First-principles data

hybrid DFT (HSE06) predicts that ZnSnSeTe [Amm2] has a calculated bandgap of 0.00 eV.
In the lab, Cd3N2 (Sc2O3 type, Ia-3) shows a formation enthalpy of 38.6 kcal/mol (298 K). DFT-PBEsol predicts that Cd3N2 [C2/m] has a formation energy per atom of 0.54 eV/atom.
MACE-MPA-0 (machine-learned potential) gives Sr2MgIn3 [Cm] a cell volume per atom of 30.3 Å3/atom.
r2SCAN+D3(BJ) gives C3H12InN [R3m] (remark: doubtful: it relaxed to a cell whose proportions differ from the given one's by over 8%) a m_h* (harmonic average over directions) of 1.796 m0.
AM05 gives Rb2SBr4 [I4/mmm] (remark: doubtful) a m_h* (harmonic average over directions) of 7.243 m0.
DFT-PBEsol gives In2AlPAs2 [Pm] (+2% [001] uniaxial strain) (remark: doubtful: the gap is so narrow that the bands may be inverted) a m_h* (harmonic average over directions) of 0.069 m0.
DFT-PBEsol predicts that Pb2CdSeTe2 [I4/mmm] has a formation energy per atom of -0.34 eV/atom.
DFT (LDA) gives CuNi [Pmma] a N(E) within ~0.2 eV of E_F of 1.298 states/eV per atom.
DFT (r2SCAN) gives Cr5Co [Cmmm] (remark: doubtful; without LO-TO splitting) an ω_max(Γ) of 299 cm⁻¹.
MS1 gives RaSrSTe [R3m] a formation energy per atom of -1.98 eV/atom.
PBEsol+DMFT predicts that Zn3CuS4 [P-43m] (+2% [111] uniaxial strain) has a maximum dynamically screened moment of a d shell in the paramagnetic state of 0.056 Bohr magnetons, a largest instantaneous d-electron local moment of 0.462 Bohr magnetons and a quasiparticle mass enhancement 1/Z of 1.030.
DFT (r2SCAN) predicts that Na2ScMnO4 [P2/m] has a mass density of 3.928 g/cm^3, an average nearest-neighbor distance of 2.091 Å, a lattice parameter a of 5.241 Å, a b lattice parameter of 3.159 Å, a cell parameter along the c axis of 5.611 Å and an angle between the a and c axes of the conventional cell of 107.2 degrees.
Experimentally, Ba4Ta2O9 (P63/m) has a volume of 17.83 Å³/atom (diffraction). DFT-PBEsol predicts that 6H-Ba4Ta2O9 [P63/m] has a cell volume per atom of 17.4 Å3/atom.
DFT-PBEsol gives MgZn2Te3 [P-3m1] a formation energy per atom of -0.36 eV/atom.
MACE-MPA-0 (machine-learned potential) gives PdCu4In [F-43m] a frequency of the lowest Γ-point optical mode (negative values denote imaginary frequencies) of 63.02 cm⁻¹.
EV93 gives Cs2TaSBr5 [I4mm] (remark: doubtful) a m_h* (harmonic average over directions) of 1.929 m0.